CAM-B3LYP gives trigonal Ba3Au2Hg2Sb4 (space group #164) (remark: doubtful) a calculated smallest direct gap of 1.315 eV.
WC gives tetragonal Cs4KCuO2Te (space group #123) (at the lattice parameters of Cs4KCuO2Se) a calculated smallest direct gap of 0.932 eV.
HSE06 gives orthorhombic SnGeSi8 (space group #44) (uniaxially strained by +1% along [001]) a calculated smallest direct gap of 0.876 eV, an energy relative to the unstrained cell of 0.815 meV/atom and a uniaxial stress, positive in tension of 1.228 GPa.
r2SCAN predicts that rhombohedral Zn2Pb3S3Se2 (space group #166) has a calculated smallest direct gap of 0.868 eV.
rVV10 gives C5H13N3O3 (space group P-1) (remark: doubtful: the cell isn't fully relaxed) a calculated smallest direct gap of 3.522 eV.
HSE06 gives tetragonal AgCdHgBSe4 (space group #82) (+3% [100] uniaxial strain, lateral dimensions fixed) a calculated smallest direct gap of 0.799 eV, an energy relative to the unstrained cell of 5.155 meV/atom and a uniaxial stress, positive in tension of 2.326 GPa.
PBEsol gives triclinic CdMgZn3O5 (space group #1) (uniaxially strained by +1.2% along [010]) a calculated smallest direct gap of 0.750 eV.
HSE06 gives rhombohedral Pb4SnSe3Te2 (space group #160) (+1.5% (11-20) biaxial strain) (remark: doubtful: the cells may differ in a second way, such as a distortion that only some of them made, so their differences needn't come from the stated change) a calculated smallest direct gap of 0.874 eV.
HSE06 predicts that trigonal Pb3Cd3SSe5 (space group #156) has a calculated smallest direct gap of 1.204 eV and a hole mass (harmonic mean over directions) of 0.469 m_e.
evGW0@r²SCAN predicts that Mg5BeSSe5 (space group R3) has a calculated smallest direct gap of 4.785 eV.
CAM-B3LYP predicts that trigonal PoAsBr (space group #156) has a calculated smallest direct gap of 2.499 eV.
HSE06 gives orthorhombic Sc2VPO8 (space group #38) a calculated smallest direct gap of 4.778 eV. Experiment gives ScV0.5P0.5O4 (alloy, I41/amd) a band gap of 3.46 eV (295 K, diffuse reflectance).
Hartree-Fock predicts that orthorhombic MgHg2Zn3Se6 (space group #25) has a calculated smallest direct gap of 7.763 eV.
HSE06 predicts that corundum-type Mg4Ta2O9 (biaxially strained by +1.5% in the (0001) plane, cell otherwise fixed) has a calculated smallest direct gap of 5.846 eV, an energy relative to the unstrained cell of 5.899 meV/atom and a mean in-plane stress, positive in tension of 5.928 GPa.
GLLB-SC predicts that monoclinic Mg2HfZrN4 (space group #10) has a calculated smallest direct gap of 2.685 eV.
HSE06 gives trigonal Zr2Hf2PtSe10 (space group #156) (+1.5% [11-20] uniaxial strain, lateral dimensions fixed) a calculated smallest direct gap of 1.402 eV.
PBEsol+D3(BJ) predicts that monoclinic C6H4BCl3N2Se (space group #12) has a calculated smallest direct gap of 1.712 eV.
r²SCANh gives trigonal BeMg7S6Se2 (space group #156) a calculated smallest direct gap of 3.926 eV.
revM06 predicts that tetragonal Cd2OSe (space group #122) (under 8 GPa) has a calculated smallest direct gap of 2.483 eV.
GW (G0W0@PBE) predicts that trigonal GaAlPAs (space group #156) (biaxially strained by +3% in the (0001) plane, cell otherwise fixed) has a calculated smallest direct gap of 1.293 eV.
PBEsol predicts that monoclinic Sr3N2 (space group #12) (uniaxially strained by +1.5% along [100]) has a calculated smallest direct gap of 0.770 eV.
HISS gives rhombohedral Mn6Te5S (space group #146) (+1.6% [11-20] uniaxial strain, lateral dimensions fixed) a calculated smallest direct gap of 2.032 eV and a largest spin moment on one atom of 4.638 μB.
HSE06+D3(BJ) predicts that triclinic C13H12N2O2 (space group #2) has a calculated smallest direct gap of 3.562 eV.
HSEsol gives tetragonal Sr3TiPbO7 (space group #107) a calculated smallest direct gap of 3.522 eV and a hole mass (harmonic mean over directions) of 0.505 m_e.
HSE06 predicts that orthorhombic Zr2N2Te (space group #71) has a calculated smallest direct gap of 1.325 eV and a median energy of the optical transitions of 5.311 eV.
rSCAN predicts that trigonal W2SnS6 (space group #156) (-3% (0001) biaxial strain) (remark: doubtful: the gap is so narrow that the bands may be crossed or inverted) has a calculated smallest direct gap of 1.162 eV.
rMS-RPBEl gives rhombohedral BaRa2In3Si3H3 (space group #146) a calculated smallest direct gap of 0.805 eV.
HSE06+D3 predicts that C10H12P2O4 (space group P-1) has a calculated smallest direct gap of 4.896 eV.
BEEF-vdW gives monoclinic RuO4 (space group #15) (+2% (001) biaxial strain) a calculated smallest direct gap of 2.537 eV.
HSEsol predicts that orthorhombic SrHfO3 (space group #63) (uniaxially strained by +2% along [100]) has a calculated smallest direct gap of 4.905 eV. Measurements on SrHfO3 (Pnma) find a band gap of 6.1 eV (film, spectroscopic ellipsometry).
PBEsol gives triclinic K2AuI3Br2 (space group #2) a calculated smallest direct gap of 0.324 eV.
PBEsol predicts that tetragonal Rb2MgH4 (space group #139) has a calculated smallest direct gap of 3.467 eV.